Computed values

As1 Br2 F1 in Cm, on the lattice of AsFCl2; LDA; calculated smallest direct gap 2.649 eV
SiO2 in I41/amd, +1% uniaxial strain along [100]; DD-RSH-CAM; calculated smallest direct gap 11.81 eV [measured: unstrained SiO2 (P42/mnm): optical gap 8.75 eV (single crystal, 290 K, optical absorption threshold)]
Au1 Ge1 In1 S4 in I$\bar{4}$; r2SCAN+D3(BJ); calculated smallest direct gap 1.449 eV
α-PbO2-type tin(IV) oxide; DSH; calculated smallest direct gap 4.011 eV; median energy of the optical transitions 11.93 eV [measured: SnO2 (Pbcn): band gap 3.74 eV (film, optical transmission)]
Cd1 Mg1 O4 Zn2 in R3m, +2% uniaxial strain along [0001], other dimensions held; LDA+U; calculated smallest direct gap 0.619 eV
CdHgZn4Te6 in P3m1; HSE06; calculated smallest direct gap 1.213 eV; hole mass (harmonic mean over directions) 0.297 m_e
LiAgAlInS4 in I-4, +0.75% shear strain between [001] and [100]; evGW0@r2SCAN; calculated smallest direct gap 3.507 eV
Kr in Fm-3m, +2% biaxial strain in the (111) plane; DD-RSH-CAM; calculated smallest direct gap 12.58 eV [measured: unstrained Kr (solid, Fm-3m): band gap 11.6 eV (single crystal)]